Task: estimate the SOGGA result for Gd2S2Te (P-3m1, trigonal).
Answer: total magnetic moment per atom 2.80 μB per atom

Q: What does PET-OMat-S+D3(BJ) (machine-learned potential) give for C10H2Cl2O2S2 (P21/c, monoclinic)?
A: The lowest optical-branch frequency at the BZ center (negative for an imaginary mode) is 22.21 cm⁻¹.

Q: What does HSE06+D3 give for fcc Ar ((111) plane strained biaxially by +0.8%)?
A: The computed minimum direct energy gap is 10.18 eV, the strain-induced change in total energy is -0.410 meV per atom and the average in-plane stress (σxx + σyy)/2 (tensile > 0) is 0.036 GPa.
In experiments on unstrained Ar (Fm-3m), the band gap is 14.2 eV (exciton series limit in absorption and reflection).

Q: What does r2SCAN give for tetragonal SrTiO3 (biaxially strained by +1.5% in the (110) plane, cell otherwise fixed)?
A: The computed bandgap energy is 2.21 eV.
As measured, unstrained SrTiO3 (I4/mcm) has a band gap of 3.2 eV (single crystal, 4.2 K, spectroscopic ellipsometry).